Calculated properties

1. CoFeMn [#156]: PBEsol (remark: doubtful) a-axis lattice constant 2.421 Å, lattice parameter c 5.954 Å, calculated density 9.325 g/cm3, mean distance to the closest neighbouring atom 2.405 Å, shortest interatomic distance 2.397 Å
2. 2H-SiGe, Al dopant on a Si site (Al<sub>Si</sub>), 1 in 18: LDA a-axis lattice constant 3.881 Å, lattice parameter c 6.442 Å, average distance from the dopant site to its 4 nearest neighbors 2.429 Å, relative change in volume per atom 0.493 %
3. HfTiCN [#160], Pb dopant on a Hf site (Pb<sub>Hf</sub>), 1 in 7: r²SCAN a-axis lattice constant 3.174 Å, lattice parameter c 15.55 Å, average distance from the dopant site to its 6 nearest neighbors 2.434 Å, relative change in volume per atom 3.161 %
4. InMg<sub>4</sub>Sb [#166]: PBEsol a-axis lattice constant 4.767 Å, lattice parameter c 23.59 Å, calculated density 3.583 g/cm3, mean distance to the closest neighbouring atom 2.850 Å, shortest interatomic distance 2.789 Å
5. Ni<sub>3</sub>PdSi<sub>4</sub> [#6], Fe dopant on a Ni site (Fe<sub>Ni</sub>) (site 3 of 3), 1 in 12: PBEsol a-axis lattice constant 5.258 Å, b 3.302 Å, lattice parameter c 5.758 Å, average distance from the dopant site to its 10 nearest neighbors 2.487 Å, relative change in volume per atom -0.133 %
6. cubic dilithium sulfide, Cl dopant on a S site (Cl<sub>S</sub>), 12.5% Cl: r²SCAN a-axis lattice constant 5.710 Å, average distance from the dopant site to its 8 nearest neighbors 2.629 Å, relative change in volume per atom 1.023 %
7. platinum (Pt), substitutional Li dopant (Li<sub>Pt</sub>), 1 in 27: PBEsol a-axis lattice constant 3.904 Å, average distance from the dopant site to its 12 nearest neighbors 2.718 Å, relative change in volume per atom -0.965 %
8. Re<sub>2</sub>Na<sub>2</sub>AsP [#99], Te dopant on a P site (Te<sub>P</sub>), under +3% of biaxial strain in the (001) plane, 1 in 4: PBE a-axis lattice constant 4.085 Å, lattice parameter c 7.149 Å, average distance from the dopant site to its 4 nearest neighbors 2.688 Å, relative change in volume per atom 1.668 %
9. yavapaiite-type SnBaP<sub>2</sub>O<sub>8</sub>: r²SCAN a-axis lattice constant 8.216 Å, b 5.261 Å, lattice parameter c 7.913 Å, interaxial angle β in the conventional cell 94.73 degrees; vs experiment: a = 8.214, b = 5.246, c = 7.894 Å (single crystal, single-crystal X-ray diffraction, on the paper's own axes)
10. Zn<sub>2</sub>MgO<sub>3</sub> [#156], N dopant on an O site (N<sub>O</sub>) (next to 3 Mg and 1 Zn), 8.33% N: r²SCAN a-axis lattice constant 3.229 Å, lattice parameter c 7.938 Å, average distance from the dopant site to its 4 nearest neighbors 2.002 Å, relative change in volume per atom 0.891 %
11. In3Ga4P7 [P1], Al substituting for In (site 2 of 3), 1 in 6: PBEsol a-axis lattice constant 3.950 Å, b 6.841 Å, lattice parameter c 11.89 Å, average distance from the dopant site to its 4 nearest neighbors 2.375 Å, relative change in volume per atom -1.641 %
12. Al<sub>4</sub>CdMgO<sub>8</sub> [#216]: PBE a-axis lattice constant 8.333 Å
13. Co<sub>2</sub>PdSi<sub>6</sub> [#164], Mo dopant on a Pd site (Mo<sub>Pd</sub>), 1 in 4: r²SCAN a-axis lattice constant 3.747 Å, lattice parameter c 10.06 Å, average distance from the dopant site to its 8 nearest neighbors 2.530 Å, relative change in volume per atom 0.534 %
14. WSiC<sub>2</sub> [#156], Mo dopant on a W site (Mo<sub>W</sub>) (site 2 of 2), 1 in 8: r²SCAN (remark: doubtful: the cells may differ in a second way, such as a distortion that only some of them made, so their differences needn't come from the stated change) a-axis lattice constant 3.094 Å, lattice parameter c 11.10 Å, average distance from the dopant site to its 4 nearest neighbors 2.035 Å, relative change in volume per atom -0.111 %
15. tetragonal barium iron arsenide [#139]: PBEsol a-axis lattice constant 3.901 Å, lattice parameter c 12.35 Å, calculated density 7.047 g/cm3, mean distance to the closest neighbouring atom 2.499 Å, shortest interatomic distance 2.288 Å; vs experiment: a = 3.962, c = 13.017 Å (tetragonal ThCr2Si2-type, powder, 297 K, X-ray diffraction)
16. ZrHf<sub>2</sub>S<sub>3</sub>Se<sub>3</sub>, free-standing 2D crystal: PBEsol a-axis lattice constant 3.664 Å, b 19.01 Å, geometric thickness (center to center of the outermost atoms) 3.196 Å